First-principles data

WBe6Al2C6 in R-3
functional: r²SCAN
magnetic moment: 0.00 μB per atom

Sb in No. 221
functional: GGA-PBE
volume: 30.1 Å³ per atom
measured: volume = 31.55 Å³/atom (diffraction)

BeClF in I-4
functional: HSE
theoretical least direct gap: 7.76 eV

O5TeTl4 in No. 1
functional: r2SCAN+rVV10
density: 9.37 g/cm³
energy above competing phases: 28 meV/atom
cohesive energy: 3.57 eV/atom

C2EuN2S2 in No. 15
functional: r2SCAN+U, with Eu²⁺ and U = 5 eV
position of the lowest empty 4f level by r2SCAN+U: 11.6 eV
position of the highest filled 4f level by r2SCAN+U: 0.9 eV

Mg3Zr5Ni2Cd2 in F-43m
functional: r²SCAN
formation energy: -0.21 eV per atom

Fe2O12Y5 in No. 5
functional: r2SCAN+U
formation energy: -3.07 eV per atom

Gd2LuNi3Pb3 in No. 38
functional: r²SCAN
magnetic moment: 1.61 μB per atom

LiMnF4 in P21/c, gap: HSE06, wavelength: 589, thickness: 500
functional: an independent-particle absorption spectrum (r2SCAN+U, shifted to HSE06's gap)
theoretical height of the onset of absorption above the band gap: 0.10 eV
spread of the onset of absorption between polarisations: 0.68 eV
absorption coefficient at 589 nm: 0.00 per μm
limiting solar efficiency of a film 500 nm thick: 0.2 %
refractive index at 589 nm: 1.59
birefringence at 589 nm: 0.065

Cl7KSb2 in No. 46
functional: r2SCAN+rVV10
density: 2.83 g/cm³
cohesive energy: 2.89 eV/atom

Na4GeO4 in P-1
functional: a learned potential, on a structure that the potential relaxed and DFT didn't
volume by a learned potential, on a structure that it relaxed and DFT didn't: 13.35 Å³ per atom
formation energy by a learned potential, on a structure that it relaxed and DFT didn't: -1.979 eV per atom
energy above rivals by a learned potential, on a structure that it relaxed and DFT didn't: -123 meV per atom

Cs2GaH4Tl in No. 38
functional: r²SCAN
magnetic moment: 0.00 μB per atom